First-principles data

The (100) surface of ZrO2 (P42/nmc) (3.6 Å film) was studied in DFT (LDA), where its ionization energy equals 6.47 eV.
Within DFT-r2SCAN, a Ga_Si center (site 1 of 2) in ordered Ge0.25Si0.75O2 (C2) (site fraction 1/12) is found to have a lattice constant a of 7.098 Å, a lattice constant b of 7.098 Å, a lattice constant c of 6.903 Å, a mean distance from the doped site to its 4 nearest neighbours of 1.811 Å and a change in volume per atom of 1.136 %.
Within DFT-PBEsol, a Cr_Fe center in FeLaSi (P4/nmm) (site fraction 1/8) is found to have a density of states within about 0.4 eV of the Fermi level of 0.859 states/eV per atom, a spin polarisation near the Fermi level of -10.72 %, a net spin moment of the cell of 3.262 μB and a largest spin moment on one atom of 1.947 μB.
The (100) surface of ordered InTe0.5S0.5 (Pmn2_1) (4.2 Å thick) was studied in RPBE, where its calculated smallest direct gap equals 1.242 eV.
Within PBE+D3(BJ), a nanosheet of 3R-tungsten disulphide (number of layers: 1) is found to have an energy of formation of -0.85 eV/atom.
PtRu2 (C2/m) was studied in DFT-PBEsol, where its lattice constant a equals 9.918 Å, its lattice constant b equals 2.711 Å, its lattice constant c equals 6.384 Å, its density equals 15.86 g/cm³, its mean distance to the nearest neighbour equals 2.613 Å and its β of the conventional cell equals 104.3 °.
AsNa3Se4 (P-42_1c) was studied in HSE06@PBE, where its calculated band gap equals 1.28 eV.
Within SevenNet-l3i5 (machine-learned potential), Ba2BiO6Ta (C2/m) is found to have an energy of formation of -2.54 eV/atom.
The (100) surface of baddeleyite-type titania (4.7 Å thick) was studied in rev-vdW-DF2, where its ionization energy equals 7.86 eV. Experiment gives TiO2 (phase not stated) an ionisation energy of 7.3 eV.
Within PBEsol+D3(BJ), a nanosheet of 1T-SSeSn (N = 2 layers) (remark: doubtful) is found to have an ionization energy of 5.97 eV.
The (001) surface of Co3Cu2 (Immm) (6.3 Å thick) was studied in DFT-PBE, where its density of states within about 0.2 eV of the Fermi level equals 0.941 states/eV per atom, its spin polarisation near the Fermi level equals -68.29 % and its largest spin moment on one atom equals 1.722 μB.
A neutral V_Ga center (next to 9 Al and 3 Ga) in ordered Ga0.5Al0.5 (Pm) (periodic cell with 32 atoms) was studied in DFT-r2SCAN, where its density of states within about 0.4 eV of the Fermi level equals 0.344 states/eV per atom.
Within DFT-PBEsol, the (110) surface of B2 KCl (Pm-3m) (10.6 Å film) is found to have an electron affinity of 1.21 eV. Experiment gives KCl (Fm-3m) an electron affinity of 0.413 eV.
Within revPBE, the (11-20) surface of HfZrN2 (P-6m2) (6.3 Å film) (remark: doubtful: it includes the strain energy of another functional's geometry) is found to have a surface energy of 2.46 J/m2.
An As_Ge center in ordered YAlGe0.5Si0.5 (C2/m) (with 25% arsenic) was studied in DFT-r2SCAN, where its density of states within about 0.4 eV of the Fermi level equals 0.270 states/eV per atom.
A neutral V_Mo center in MoSe4Ta (P-6m2) (supercell size: 24 atoms, reference: pure elements) was studied in PET-OMAD-S (machine-learned potential) (remark: doubtful: it includes the strain energy of another functional's geometry), where its defect formation energy equals 5.04 eV.
The (101) surface of CuLiS (P4_2/mmc) (9.5 Å thick) was studied in DFT-r2SCAN, where its surface energy equals 0.33 J/m2.
Within DFT-PBE, the (010) surface of ordered ZnS0.2Se0.6Te0.2 (Imm2) (6.0 Å thick) is found to have a calculated smallest direct gap of 1.844 eV.
Within HSE06@PBE, the (100) surface of Al6AsP3Sb2 (C2) (12.3 Å thick) is found to have an ionization energy of 5.60 eV.
Within DFT-PBEsol, a neutral As_In center in ordered In0.25Ga0.75As (R3m) (periodic cell with 32 atoms) is found to have a mean outward shift of the defect site's first shell of neighbours of -0.002 Å and a largest shift of a host atom of 0.042 Å.
A nanosheet of ordered Zr0.5Ti0.5Se2 (P2/m) (number of layers: 1) was studied in PBE+D3(BJ), where its cleavage energy equals 0.50 J/m2.
CdZn2SSe2 (Cm) was studied in DFT-PBEsol, where its calculated smallest direct gap equals 0.833 eV.
Within DFT-r2SCAN, the (10-10) surface of 4H-silicon carbide (P6_3mc) (5.4 Å thick hydrogen-passivated film) is found to have an electron affinity of 1.72 eV.
Within HSEsol, a nanosheet of PbSe2Sn is found to have a calculated band gap of 1.39 eV.
B2NP (R3m) was studied in WC (remark: doubtful: it includes the strain energy of another functional's geometry), where its energy of formation equals -0.33 eV/atom.
Within DFT-PBEsol, PtSeTe (P3m1) is found to have a density of states within about 0.2 eV of the Fermi level of 0.342 states/eV per atom.
A Te_I center in BaIO2Sc (C2/c) (site fraction 1/6) was studied in DFT-PBEsol, where its lattice constant a equals 6.028 Å, its lattice constant b equals 13.86 Å, its lattice constant c equals 5.631 Å, its mean distance from the doped site to its 21 nearest neighbours equals 3.966 Å and its change in volume per atom equals 0.293 %.
Within DFT-r2SCAN, a neutral Ti_i center in titanium orthosilicate (F-43m) (supercell size: 24 atoms, reference: pure elements) (remark: doubtful: it includes the strain energy of another functional's geometry) is found to have a defect formation energy of 2.24 eV.
Within HSEsol, a (11-20)-cut slab of ordered GaAs0.5Sb0.5 (t_film ≈ 8 Å, surface ∥ parent {110}_cubic, outermost As → P) is found to have a calculated band gap of 1.35 eV.
Mo2O12TeW (Cm) was studied in DFT-PBE (remark: doubtful), where its hole mass (harmonic mean over directions) equals 1.632 m_e.
Within HSE06@PBE, yttrium tantalate (P2_1) is found to have a calculated smallest direct gap of 5.246 eV. In experiments on YTaO4 (C2/c), the band gap is 5.0 eV (transmittance).
Within PBE0, a neutral O vacancy (site 3 of 4) in Y2TaNbO8 (P2) (24-atom cell) is found to have a calculated widest gap near the Fermi level of 3.264 eV and a calculated gap between filled and empty levels of 2.424 eV.